Calculated properties

SiGe (R-3m), +1% uniaxial strain along [11-20] | PBEsol | c lattice constant 19.23 Å | crystallographic density Dx 3.875 g/cc | ⟨dNN⟩ 2.397 Å | minimum first-shell distance around Ge 2.408 Å | longest center-to-vertex distance in the Ge coordination polyhedron 2.435 Å | mean lateral strain ε_lat -0.212 %
ordered GeS0.5Se1.5 (#5) | r2SCAN (remark: doubtful) | harmonic mean of the directional hole effective masses 0.558 m₀
Br2Cs2I4Sn (#44), uniaxial [001] strain of -0.8% | PBE | calculated band gap Eg 0.5 eV [experiment: Br2Cs2I4Sn (alloy, Fm-3m): optical gap = 1.4 eV (film, UV-vis-NIR absorption edge)]
MoS2Se2W, 2D form, +2.25% equibiaxial in-plane strain | HSE06@PBE | ionisation energy 5.7 eV
matlockite-type BaClF (#129) | PBE | lattice constant a 4.426 Å | c lattice constant 7.320 Å | crystallographic density Dx 4.441 g/cc | ⟨dNN⟩ 2.861 Å [experiment: a = 4.416, c = 7.248 Å (diffraction), density = 4.51 g/cm³ (tetragonal, 291 K)]
CrMn2O8V2 (#64) | PBE+U | volume 12 Å3/atom
AlGa2P3 (#156), uniaxial [0001] strain of +2% | PBE0@PBE | calculated lowest direct bandgap 3.414 eV
Rb2Co2Si2O7 (P-31m) | PBE+U | maximum spin magnetic moment on a single atom 2.740 Bohr magnetons